DFT results

* Al4B2N2As3P in #1, under 10 GPa: hybrid DFT (HSE06) calculated band gap 0.64 eV
* NbBaSbO6 in #149: hybrid DFT (HSE06) calculated band gap 4.08 eV
* C14H8O2 in #14, under 1.5 GPa: HSE06+D3 calculated band gap 3.04 eV
* HgAg2GeSe2Te2 in #40: hybrid DFT (HSE06) calculated band gap 0.00 eV
* chalcopyrite magnesium silicon arsenide in #122, biaxial ε∥ = -4.5%, (100) plane: hybrid DFT (HSE06) calculated band gap 1.51 eV [measured: unstrained MgSiAs2 (I-42d): band gap = 1.83 eV]
* In4Ga3AlP8 in P-4m2: DFT (r2SCAN) calculated band gap 1.53 eV
* Zn2GePbP4 in I-4: r2SCAN0 calculated band gap 1.82 eV
* cubic sodium tetraselenoantimonate: HSE06@PBE calculated band gap 1.79 eV